Simulation summary

With GLLB-SC, we obtain for titania (TiO2) (space group Fd-3m) ((110) in-plane biaxial strain of -2.25%, no out-of-plane cell relaxation) an electron effective mass m* of 1.10 mₑ. Measurements on unstrained TiO2 (anatase, I41/amd) find an electron mass of 1 m_e (smallest effective mass, slightly oxygen-deficient). Calculations on ordered Ge1.5Si1.5N4 (space group Pm) (under biaxial strain of +0.75% in the (001) plane) with revPBE yield a mh* (harmonic average over directions) of 1.193 mₑ. Calculations on hexagonal-diamond germanium with GFN1-xTB (tight binding) yield a cell volume per atom of 24.3 Å^3/atom. Measurements on Ge (Fd-3m) find a volume of 22.63 Å³/atom (298 K, diffraction). With GGA-PBEsol, we obtain for rock-salt MgSe (space group Fm-3m) a cell volume per atom of 20.2 Å^3/atom. With GW (G0W0@PBE), we obtain for InAl3O6 (space group R3) a calculated minimum vertical band gap of 5.638 eV. Calculations on GeSiO4 (space group P21) (+1.6% biaxial strain in the (001) plane) with GGA-PBEsol yield a cell volume per atom of 15.2 Å^3/atom. With RPBE, we obtain for BaNbSb2 (space group I4/mmm) (remark: doubtful) a density of states within about 0.2 eV of the Fermi energy of 0.565 states/eV per atom. Calculations on monoclinic indium germanate (+2.4% [001] uniaxial strain) with HSEsol yield a calculated minimum vertical band gap of 3.639 eV. In experiments on unstrained In2Ge2O7 (C2/m), the band gap is 4.43 eV.